Computed values

Formula & Symmetry & Case & experiment & Method & Result \\
\hline
CuNbO3 & P21/c & +2% biaxial strain in the (001) plane, other dimensions held & unstrained CuNbO3 (C2/m): smallest direct gap = 2.09 eV (powder, diffuse reflectance) & GW (G₀W₀@r2SCAN) & calculated smallest direct gap 1.438 eV; median energy of the optical transitions 4.986 eV \\
C14H8Se2 & P21/c & biaxially strained by +1% in the (100) plane & - & GW (G₀W₀@r2SCAN) & calculated smallest direct gap 4.205 eV \\
BeZn3Te3S & R3m & - & - & DFT-HSE06 & calculated smallest direct gap 2.298 eV; hole mass (harmonic mean over directions) 0.343 m_e \\
(pentafluorophenyl)silver(I) & Cmcm & +1.12% [001]/[100] shear strain & - & DFT (LDA) & calculated smallest direct gap 3.332 eV \\
InGa2TeSe2 & P3m1 & biaxially strained by -2% in the (0001) plane & - & GW (G₀W₀@HSE06) & calculated smallest direct gap 1.690 eV \\
Rb2KAg3Sb2 & R-3m & - & - & evGW@r2SCAN & calculated smallest direct gap 2.151 eV \\
inverse perovskite Ba3GeO & Pnma & +1.2% [001]/[100] shear strain & Ba3GeO (Pnma): optical gap = 0.58 eV (at an unstated temperature, by diffuse reflectance, on a polycrystal) & GW (G₀W₀@r2SCAN) & calculated smallest direct gap 0.677 eV \\
Rb2VSeCl5 & I4mm & - & - & DFT-HSE06 & calculated smallest direct gap 2.062 eV; median energy of the optical transitions 6.570 eV \\
Li4OBr2 & I4/mmm & biaxially strained by +1% in the (110) plane & - & r2SCANh & calculated smallest direct gap 6.291 eV \\
α-trizinc diphosphide & - & ε_[001] = -1.2%, uniaxial & unstrained Zn3P2 (tetragonal, P42/nmc): band gap = 1.5 eV (direct) & PBE0@PBE & calculated smallest direct gap 1.646 eV \\
Cu2GaScO4 & P-3m1 & keeping the Cu2GaAlO4 lattice & - & GW (G₀W₀@PBE) & calculated smallest direct gap 3.176 eV \\
monoclinic barium bismuth oxide & C2/m & ε_[001] = -3%, uniaxial & - & DFT-HSE06 & calculated smallest direct gap 1.962 eV; energy relative to the unstrained cell 7.465 meV/atom; uniaxial stress, positive in tension -4.779 GPa \\
Sr4BaS5 & I4/mmm & - & - & WC & calculated smallest direct gap 2.267 eV \\
anticotunnite dilithium oxide & - & - & - & DFT-r2SCAN & calculated smallest direct gap 6.749 eV \\
InYAl2N4 & P3m1 & biaxially strained by +1.5% in the (0001) plane & - & GW (G₀W₀@PBEsol) & calculated smallest direct gap 2.238 eV \\
C17H15NO4 & P1 & at p = 4.5 GPa & - & HSE06+D3 & calculated smallest direct gap 3.268 eV \\